Calculated properties

## Ag4Pt2InAl (No. 187)
DFT-PBEsol results
remark: doubtful
mean density of states in a window of roughly ±0.2 eV centred on E_F: 0.445 states/eV per atom

## Cd2Y (No. 227), lattice fixed to that of Mg2Y
mBEEF results
mean density of states in a window of roughly ±0.2 eV centred on E_F: 0.831 states/eV per atom

## ordered Ta0.5Nb0.5Mo (No. 123)
rMS-RPBEl results
mean density of states in a window of roughly ±0.2 eV centred on E_F: 0.621 states/eV per atom
average v_F: 6.978 10⁵ m/s

## VTaCSe2 (No. 156)
BEEF-vdW results
mean density of states in a window of roughly ±0.2 eV centred on E_F: 0.239 states/eV per atom

## Y2PtP (No. 38)
DFT-HSE06 results
mean density of states in a window of roughly ±0.2 eV centred on E_F: 0.339 states/eV per atom
average v_F: 5.215 10⁵ m/s
G_VRH: 55.64 GPa
Young's modulus (Voigt–Reuss–Hill average): 142.0 GPa
polycrystalline Poisson's ratio ν (Hill average): 0.276
isotropic aggregate V_P: 4.803 km/s

## Co2FeAl (Fm-3m)
DFT-r2SCAN results
mean density of states in a window of roughly ±0.2 eV centred on E_F: 0.283 states/eV per atom
average v_F: 5.991 10⁵ m/s
degree of spin polarisation around E_F: 32.31 %
largest local spin magnetic moment μ_spin: 2.945 μ_B
measured: CoFe0.5Al0.5 (Pm-3m): ordered moment = 2.68 μB (film, 10 nm, for Fe, 300 K, XMCD sum rules)

## InBi (indium bismuthide) (No. 129), applied [100]–[001] shear of +0.75%
HSEsol results
mean density of states in a window of roughly ±0.2 eV centred on E_F: 0.203 states/eV per atom
average v_F: 7.443 10⁵ m/s
energy relative to the unstrained structure: 0.173 meV per atom
τ: 0.253 GPa

## LaNi2Si (No. 59)
vdW-DF-cx results
mean density of states in a window of roughly ±0.2 eV centred on E_F: 0.927 states/eV per atom

## AuPt (No. 59)
DFT-HSE06 results
mean density of states in a window of roughly ±0.2 eV centred on E_F: 0.539 states/eV per atom
average v_F: 6.937 10⁵ m/s

## Dy2AsO2 (No. 139)
DFT-HSE06 results
mean density of states in a window of roughly ±0.2 eV centred on E_F: 0.142 states/eV per atom
degree of spin polarisation around E_F: -4.65 %
largest local spin magnetic moment μ_spin: 4.919 μ_B

## Ba2SrSc (No. 99)
DFT-PBEsol results
mean density of states in a window of roughly ±0.2 eV centred on E_F: 1.428 states/eV per atom
average v_F: 2.024 10⁵ m/s
G_VRH: 9.18 GPa
Young's modulus (Voigt–Reuss–Hill average): 22.53 GPa
elastic stiffness c11: 25.69 GPa
elastic stiffness c12: 5.85 GPa

## PdTe2 (palladium ditelluride) (No. 58), lattice fixed to that of NiTe2
DFT-PBEsol results
mean density of states in a window of roughly ±0.2 eV centred on E_F: 0.509 states/eV per atom

## Ni5SiP (P4/mmm)
r2SCAN+rVV10 results
mean density of states in a window of roughly ±0.2 eV centred on E_F: 0.544 states/eV per atom

## SrAg2Ga (No. 166)
OFR2 results
mean density of states in a window of roughly ±0.2 eV centred on E_F: 0.488 states/eV per atom
average v_F: 6.874 10⁵ m/s

## Zr4Si2CN (No. 164), (0001) in-plane biaxial strain of -1.5%
MS0 results
mean density of states in a window of roughly ±0.2 eV centred on E_F: 0.323 states/eV per atom
energy relative to the unstrained structure: 6.280 meV per atom
mean in-plane stress σ_∥ (positive = tensile): -4.176 GPa

## MoPt2-type VPt2 (Immm), +2% biaxial strain in the (001) plane, other dimensions held
DFT-PBEsol results
mean density of states in a window of roughly ±0.2 eV centred on E_F: 0.735 states/eV per atom
average v_F: 4.390 10⁵ m/s
energy relative to the unstrained structure: 22.12 meV per atom
mean in-plane stress σ_∥ (positive = tensile): 11.75 GPa